Simulation summary

yellow-phase cesium tin iodide; HSE06+D3; calculated energy gap: 2.6 eV
A15 V3Si [Pm-3n]; AM05; bulk modulus: 213 GPa [experimental value: bulk modulus = 176 GPa (300 K)]
ε-tellurium tetraiodide; OFR2; volume per atom: 42 Å3/atom
Li3NiCoMnO6 [C2, no. 5]; revPBE+D3 (remark: the highest of several in any direction); zone-centre longitudinal optic mode frequency: 642 cm^-1
EuCdGeSe4 [Ama2, no. 40]; optB88-vdW; volume per atom: 27 Å3/atom
fluorite cadmium fluoride; r²SCAN+D4; calculated minimum direct energy gap: 4.32 eV [experimental value: smallest direct gap = 8.7 eV]
Heusler Pd2HfAl [Fm-3m, no. 225]; revPBE; volume per atom: 17 Å3/atom
rock-salt MgS [Fm-3m]; BEEF-vdW; volume per atom: 18 Å3/atom [experimental value: volume = 17.61 Å³/atom (diffraction)]